compound & symmetry & case & theory & remark & result & lab value \\
\hline
Au$_5$Ag$_4$Sn intermetallic & P3m1, trigonal & - & HISS & - & DOS within ~0.2 eV of E$_F$ 0.221 states/eV per atom & - \\
NaLiV$_2$Se$_3$S & C2/m, monoclinic & biaxial ε$_∥$ = -1.5%, (001) plane & HSE06 & - & electron effective mass m* 0.58 m_e & - \\
NaLiPb$_2$S$_3$ (sodium lithium lead sulfide) & Cm, monoclinic & - & r2SCAN & - & isotropic aggregate V$_S$ 1.766 km s⁻¹; Θ$_D$ (elastic) 196.4 K & - \\
HfWVTe6 & P3m1, trigonal & - & optB88-vdW & - & total magnetic moment per atom 0.14 μB/atom & - \\
FeNb2S6 & Cm & - & r²SCAN+rVV10 & doubtful & electron effective mass m* 0.53 m_e & - \\
NaScTe$_2$ (sodium scandium telluride) & P6$_3$/mmc, hexagonal & - & HSE06 & - & electron effective mass m* 0.57 m_e & - \\
InAlP$_2$ (indium aluminum phosphide) & P$\bar{4}$m2, tetragonal & - & HSE06@PBE & - & theoretical E$_{gap}$ 2.26 eV & Al0.5In0.5P (alloy, F-43m): smallest direct gap = 2.69 eV (film, 5 K) \\
CdHgZn$_2$Te$_4$ (cadmium mercury zinc telluride) & Pm, monoclinic & biaxial ε$_∥$ = +2.4%, (001) plane & r2SCAN & - & electron effective mass m* 0.07 m_e & - \\
Na$_4$Si$_3$Ge & Pmm2, orthorhombic & biaxial ε$_∥$ = +0.5%, (010) plane & PBEsol & - & theoretical E$_{gap}$ 0.00 eV & - \\
NiCo$_6$Ag intermetallic & P4/mmm, tetragonal & - & MACE-MPA-0 (machine-learned potential) & - & min. optical phonon freq. at Γ (imag. as negative) 95.02 cm-1 & - \\
Ag$_2$GeTe$_3$ & Cmc2$_1$, orthorhombic & biaxial ε$_∥$ = -1.5%, (100) plane & HSE06 & - & theoretical E$_{gap}$ 0.77 eV & unstrained Ag2GeTe3 (phase not stated): band gap = 0.25 eV (thermal gap, transport) \\
PdSn6 & P4/mmm & - & HSE06 & - & atomic volume 25.4 Å³/atom & - \\
Rb$_2$Sb$_2$TeSe$_3$ & P1, triclinic & - & PBEsol & - & Voigt–Reuss–Hill shear modulus 5.36 GPa; Hill Young's modulus E$_H$ 14.06 GPa; Poisson's ratio (Voigt–Reuss–Hill average) 0.311; polycrystalline longitudinal elastic wave velocity v$_l$ 2.125 km s⁻¹; isotropic aggregate V$_S$ 1.114 km s⁻¹ & - \\
Mn$_2$SiGe & P2$_1$, monoclinic & +1.6% (001) biaxial strain, out-of-plane dimension fixed & PBEsol & - & total magnetic moment per atom 0.50 μB/atom & unstrained MnSi0.5Ge0.5 (alloy, B20 cubic chiral, P213): saturation moment per atom = 0.5 μB (high-field magnetization) \\
Ba$_2$CrNbO$_6$ (barium chromium niobium oxide) & Fm$\bar{3}$m, cubic & +0.8% [111] uniaxial strain & HSE06 & not the ground state & total magnetic moment per atom 0.30 μB/atom & - \\
Ag$_2$SrO$_2$ (silver strontium oxide) & P$\bar{3}$m1, trigonal & - & BLYP & - & atomic volume 17.4 Å³/atom & - \\
Ag$_8$In intermetallic & I4/mmm, tetragonal & - & PET-MAD-S 1.6 (machine-learned potential) & - & min. optical phonon freq. at Γ (imag. as negative) 82.21 cm-1 & - \\
PtIn$_2$GeO$_6$ & R3, rhombohedral & ε = +3.6% along [0001], all other strain components zero & LDA & - & strain energy 8.986 meV/atom; σ (uniaxial, tension positive) 6.859 GPa & - \\
carbon dioxide (CO$_2$) & C2/c, monoclinic & at 6 gigapascals & rVV10 & - & atomic volume 11.4 Å³/atom & CO2 (Pa-3) at ambient pressure: volume = 14.82 Å³/atom (150 K, diffraction) \\
Fe$_3$Ni$_2$ intermetallic & P$\bar{3}$m1, trigonal & constrained to the Al$_3$Ni$_2$ lattice & optB88-vdW+SOC & - & total magnetic moment per atom 1.94 μB/atom & unstrained Fe0.6Ni0.4 (alloy, Fm-3m): saturation moment per atom = 1.673 μB (5 K, SQUID magnetometry) \\
LuIBr & P2$_1$/m, monoclinic & - & HSE06+D3(BJ) & - & theoretical E$_{gap}$ 0.00 eV & - \\
Zr$_6$MnAu intermetallic & Cmmm, orthorhombic & - & WC & - & theoretical E$_{gap}$ 0.00 eV & - \\
Sc4Pt2AuNi & R-3m & at 8 GPa & PET-OMAD-S (machine-learned potential) & - & atomic volume 16.3 Å³/atom & - \\
FeV$_2$S$_4$ (iron vanadium sulfide) & C2/m, monoclinic & - & r2SCAN & - & theoretical E$_{gap}$ 0.00 eV & - \\